DFT results

At the HISS level, orthorhombic CuCd2Ti6 (Fmmm) shows a computed energy gap of 0.00 eV.
Experimentally, unstrained Sn (I41/amd) has a band gap of 0 eV (a metal, no gap). At the HSE level, beta-elemental tin ((100) biaxial strain, ε = +1.6%) shows a computed energy gap of 0.00 eV.